Formula & Space group & System & Functional & Remark & Result & experiment \\
\hline
ordered CdS$_{0.2}$Se$_{0.8}$ & I-4, No. 82 & - & HISS & - & mean electron effective mass 0.14 m_e & - \\
GeBiTe$_3$ & R-3, No. 148 & - & PBEsol+D3(BJ) & - & formation energy -0.11 eV/atom & - \\
ordered InBr$_{0.25}$Cl$_{0.75}$ & Cm, No. 8 & - & GGA-PBEsol & - & density 4.739 g/cm³; mean distance to the nearest neighbour 2.863 Å; lattice constant a 8.625 Å; lattice constant b 8.833 Å; lattice constant c 6.337 Å; β of the conventional cell 110.4 ° & - \\
MgGe4O9 & C2 & - & rigid-ion Morse (force field) & - & volume 12.7 Å³/atom & - \\
strontium aluminum arsenide Sr$_3$Al$_2$As$_4$ & C2/c, No. 15 & 1.5 GPa & r2SCAN+D3(BJ) & without LO-TO splitting & highest zone-center phonon frequency 363 cm-1 & - \\
yttrium indium aluminum nitride YIn$_2$AlN$_4$ & Cmmm, No. 65 & - & TASK & - & computed smallest direct gap 1.286 eV & - \\
InB$_2$AsSb$_2$ & P3m1, No. 156 & - & GGA-PBEsol & - & lowest optical phonon at the zone centre (negative if imaginary) 22.18 cm⁻¹ & - \\
AuPd & Pmmn & - & GGA-PBEsol & - & density of states within about 0.2 eV of the Fermi level 0.954 states/eV per atom; Drude plasma energy (mean over directions) 5.715 eV; resistivity times mean free path, ρλ (mean over directions) 9.997 10⁻¹⁶ Ω m² & - \\
scandium sulfide Sc$_2$S & P6$_3$mc, No. 186 & - & optB88-vdW & - & density of states within about 0.2 eV of the Fermi level 0.947 states/eV per atom & - \\
Hg2GeTe4 & I-4 & - & HSE06 & - & lowest optical phonon at the zone centre (negative if imaginary) 34.87 cm⁻¹ & - \\
ordered Ga$_{0.5}$Al$_{1.5}$BSb$_3$ & P3m1, No. 156 & - & PET-OMAD-S (machine-learned potential) & - & lowest optical phonon at the zone centre (negative if imaginary) 31.10 cm⁻¹ & - \\
ordered GaSb$_{0.2}$As$_{0.8}$ & I-4, No. 82 & - & LDA & - & formation energy -0.28 eV/atom & - \\
Zn$_2$GeO$_4$ & Pbam, No. 55 & keeping the Zn$_2$SiO$_4$ lattice & DD-RSH-CAM & - & computed smallest direct gap 5.630 eV & unstrained Zn2GeO4 (R-3): band gap = 4.4 eV (powder, diffuse reflectance) \\
SnSi2 & C2/m & on the lattice of GeSi2 & LDA & - & density of states within about 0.2 eV of the Fermi level 0.038 states/eV per atom & - \\
Li$_2$HgSiTe$_4$ & I-42m, No. 121 & - & WC & - & mean electron effective mass 0.12 m_e & - \\
sodium iridium sulfide NaIrS$_2$ & P-3m1, No. 164 & - & GGA-PBEsol & - & hole mass (harmonic mean over directions) 0.885 m_e; shear modulus (Hill average) 40.49 GPa; Young's modulus (Hill average) 103.7 GPa; elastic constant C11 178.8 GPa; elastic constant C12 62.24 GPa & - \\